Calculated properties

## chalcopyrite CuGaTe2
HSE06+D3 results
mean atomic volume: 26.2 Å³/atom

## L12-ordered Mn3Ir
optB88-vdW results
mean atomic volume: 12.4 Å³/atom

## Ca10Ge16B6O51 [Pba2, orthorhombic]
LDA results
mean atomic volume: 10.9 Å³/atom

## C40 TaSi2
BEEF-vdW results
mean atomic volume: 14.6 Å³/atom
observed: volume = 14.47 Å³/atom (diffraction)

## zero-dimensional perovskite Cs4PbBr6 [R-3c, rhombohedral]
r²SCAN results
mean atomic volume: 43.7 Å³/atom
observed: volume = 42.74 Å³/atom (293 K, diffraction)

## rock-salt NaBr [Fm-3m]
PBEsol results
mean atomic volume: 26.1 Å³/atom
observed: volume = 26.64 Å³/atom (diffraction)

## orthorhombic LaRhO3
optB88-vdW results
mean atomic volume: 12.7 Å³/atom
observed: volume = 12.43 Å³/atom (294 K, diffraction)

## ferroelectric LiTaO3 [R3c, rhombohedral]
RPBE results
mean atomic volume: 11.2 Å³/atom
observed: volume = 10.56 Å³/atom (diffraction)

## B2 YMg [Pm-3m, cubic]
optB86b-vdW results
mean atomic volume: 26.9 Å³/atom
observed: volume = 27.65 Å³/atom (diffraction)

## YMnO3 [P63cm]
LAK results
mean atomic volume: 12.7 Å³/atom
observed: volume = 12.52 Å³/atom (200 K, diffraction)

## defect chalcopyrite HgGa2Se4 [I-4, tetragonal]
HSEsol results
mean atomic volume: 25.2 Å³/atom

## Ba2ZrS4 [I4/mmm, tetragonal]
HSE06+D3 results
mean atomic volume: 26.7 Å³/atom

## Hf2Au [I4/mmm, tetragonal]
r²SCAN results
mean atomic volume: 20.3 Å³/atom
observed: volume = 20.19 Å³/atom (diffraction)

## kotoite (Mg3(BO3)2)
LDA results
mean atomic volume: 9.0 Å³/atom
observed: volume = 9.29 Å³/atom (diffraction)

## alpha-Fe2SiO4
PBEsol results
mean atomic volume: 10.3 Å³/atom
observed: volume = 10.96 Å³/atom (296 K, diffraction)

## MoI2 [Cmce, orthorhombic]
HSE06 results
remark: it relaxed far from the starting structure
mean atomic volume: 39.5 Å³/atom
observed: volume = 34.64 Å³/atom (diffraction)

## rock-salt CsH [Fm-3m, cubic]
PBE+D3 results
mean atomic volume: 31.5 Å³/atom
observed: volume = 32.40 Å³/atom (diffraction)

## otavite (CdCO3) [R-3c, rhombohedral]
LDA results
mean atomic volume: 10.9 Å³/atom
observed: volume = 11.39 Å³/atom (diffraction)

## NaAlGe [P4/nmm, tetragonal]
r²SCAN results
mean atomic volume: 21.0 Å³/atom
observed: volume = 21.46 Å³/atom (diffraction)

## α-La2S3
vdW-DF-cx results
mean atomic volume: 24.3 Å³/atom
observed: volume = 25.78 Å³/atom (diffraction)

## iseite (Mn2Mo3O8)
vdW-DF-cx results
mean atomic volume: 11.2 Å³/atom
observed: volume = 11.50 Å³/atom (diffraction)

## Na6Si3OS8 [P2_1/c, monoclinic]
vdW-DF3-opt2 results
mean atomic volume: 21.5 Å³/atom

## K2EuGeSe5 [P2_1/c, monoclinic]
PBE0 results
mean atomic volume: 30.0 Å³/atom
observed: volume = 29.22 Å³/atom (167 K, diffraction)

## rock-salt KBr [Fm-3m, cubic]
r²SCAN+rVV10 results
mean atomic volume: 35.0 Å³/atom
observed: volume = 35.69 Å³/atom (diffraction)

## Sr3Cu2Sc2O5S2 [I4/mmm, tetragonal]
r²SCAN+D4 results
mean atomic volume: 15.2 Å³/atom
observed: volume = 15.42 Å³/atom (diffraction)

## KY(TeO3)2 [Pnma, orthorhombic]
HSE06 results
mean atomic volume: 18.2 Å³/atom
observed: volume = 17.39 Å³/atom (298 K, diffraction)

## ZrSe3 [P21/m]
HSE06 results
mean atomic volume: 25.8 Å³/atom
observed: volume = 23.74 Å³/atom (diffraction)

## LuNiC2 [Amm2, orthorhombic]
r²SCAN results
mean atomic volume: 11.5 Å³/atom

## InCl3 [C2/m, monoclinic]
PBE results
mean atomic volume: 32.1 Å³/atom

## CsCu2I3 [Cmcm, orthorhombic]
r²SCAN results
mean atomic volume: 35.7 Å³/atom
observed: volume = 35.30 Å³/atom (diffraction)

## layered perovskite Sr2RuO4
BEEF-vdW results
mean atomic volume: 14.2 Å³/atom
observed: volume = 13.64 Å³/atom (diffraction)

## gamma-CuI [F-43m]
RPBE results
mean atomic volume: 29.7 Å³/atom
observed: volume = 27.74 Å³/atom (diffraction)